stannite CdCu$_{2}$S$_{4}$Sn
functional: LDA
energy of formation: -0.52 eV/atom

Cu$_{3}$Se$_{4}$Ta in I$\bar{4}$2m, no. 121
functional: r²SCAN
energy of formation: -0.45 eV/atom

BiCs$_{2}$I$_{6}$In in R3, no. 146
functional: GGA-PBEsol
lattice constant a: 8.825 Å
lattice constant c: 20.90 Å
density: 4.775 g/cm³
mean distance to the nearest neighbour: 3.246 Å
shortest distance from I to its first shell of neighbours: 3.065 Å
longest distance from I to its first shell of neighbours: 3.196 Å

InNY$_{3}$ in Pm$\bar{3}$m, no. 221, using the Y$_{3}$TiN cell parameters
functional: GGA-PBEsol
remark: doubtful: two programs disagree under PBEsol
density of states within about 0.2 eV of the Fermi level: 0.377 states/eV per atom

O$_{12}$Pb$_{3}$SrTi$_{4}$ in Amm2, no. 38
functional: optB88-vdW
remark: doubtful
mean electron mass: 0.77 m_e

Ga$_{4}$Ru$_{2}$TaTi in P4mm, no. 99
functional: HSE
remark: doubtful: it includes the strain energy of another functional's geometry
energy of formation: -0.36 eV/atom

ordered Cs$_{0.5}$Na$_{0.5}$MgSb$_{0.75}$As$_{0.25}$ in I4mm, no. 107
functional: SCAN
volume: 33.1 Å³/atom

ordered Hg$_{0.5}$Zn$_{0.5}$S$_{0.5}$Se$_{0.5}$ in P2/m, no. 10
functional: PET-OMat-S (machine-learned potential)
shear modulus (Hill average): 26.62 GPa
Young's modulus (Hill average): 70.00 GPa
Poisson's ratio (Hill average): 0.315
longitudinal speed of sound in a polycrystal: 3.617 km/s
transverse speed of sound in a polycrystal: 1.881 km/s
elastic Debye temperature: 227.9 K

anti-ThCr2Si2-type BiGd$_{2}$O$_{2}$, (001) in-plane biaxial strain of +2%, no out-of-plane cell relaxation
functional: GGA-PBEsol
net moment: 2.79 μB/atom

scheelite-type BaO$_{4}$W in I4$_{1}$/a, no. 88, +2% (100) biaxial strain
functional: r²SCAN
energy relative to the unstrained cell: 2.780 meV/atom
mean in-plane stress, positive in tension: 1.480 GPa

NiTa2Cl12 in P-1, -2.4% uniaxial strain along [100]
functional: rVV10
remark: doubtful
hole mass (harmonic mean over directions): 3.701 m_e

C$_{5}$H$_{5}$BrNO$_{4}$Re in P$\bar{1}$, no. 2, under 3 GPa pressure
functional: rVV10
lattice constant a: 7.796 Å
lattice constant b: 10.22 Å
lattice constant c: 10.60 Å
density: 3.686 g/cm³
mean distance to the nearest neighbour: 1.341 Å
shortest distance from Br to its first shell of neighbours: 1.895 Å

MnPd in P4/mmm, at 12 GPa
functional: PBEsol+SOC
remark: not the ground state
largest spin moment on one atom: 3.730 μB
largest orbital moment on one atom, in size: 0.028 μB
expt.: MnPd (CuAuI type, P4/mmm) at ambient pressure: ordered moment 4.4 μB (for Mn, 298 K, neutron diffraction)

Cd5SSeTe3 in Cm
functional: HSE
shortest distance from Cd to its first shell of neighbours: 2.567 Å
longest distance from Cd to its first shell of neighbours: 2.844 Å

sudovikovite (PtSe$_{2}$), uniaxial [11$\bar{2}$0] strain of +1%
functional: rev-vdW-DF2
volume: 20.6 Å³/atom
expt.: unstrained PtSe2 (P-3m1): volume 20.18 Å³/atom (diffraction)

C$_{6}$H$_{13}$ClN$_{2}$ in Cmc2$_{1}$, no. 36, under 3 GPa pressure
functional: rev-vdW-DF2
mean electron mass: 1.01 m_e